DFT results

## HfPdSi (space group Pnma)
DFT-PBEsol results
volume: 16 Å3/atom
expt.: volume 16.05 Å³/atom (diffraction)

## Cd3HgSeTe3 (space group R3m)
DFT-PBEsol results
volume: 33 Å3/atom

## ordered In0.75Ga0.25As0.5Sb0.5 (space group #42)
DFT-PBE results
volume: 31 Å3/atom

## ordered Sc0.5Al0.5N (space group #59)
PET-OMAD-S (machine-learned potential) results
volume: 10 Å3/atom

## FeAl (iron monoaluminide) (space group #221)
PET-OMat-S (machine-learned potential) results
volume: 12 Å3/atom
expt.: volume 12.32 Å³/atom (diffraction)

## cubic CsO4Cl (space group #216)
DFT-PBE results
volume: 22 Å3/atom
expt.: volume 21.01 Å³/atom (diffraction)

## ordered InSe0.5S0.5 (space group #160)
PBE+D3(BJ) results
volume: 27 Å3/atom

## ordered CdSnAs0.5P1.5 (space group #5)
DFT-PBEsol results
volume: 26 Å3/atom

## NaFeO2 (sodium ferrite) (space group #166)
DFT (LDA) results
volume: 9 Å3/atom
expt.: NaFeO2 (Pna21): volume 13.60 Å³/atom (diffraction)

## ZrNbO4 (space group #115)
RPBE results
volume: 11 Å3/atom

## LiI (lithium iodide) (space group #225)
DFT-PBE results
volume: 27 Å3/atom
expt.: volume 27.00 Å³/atom (diffraction)

## Ni3Ga (space group #221)
DFT-PBEsol results
volume: 11 Å3/atom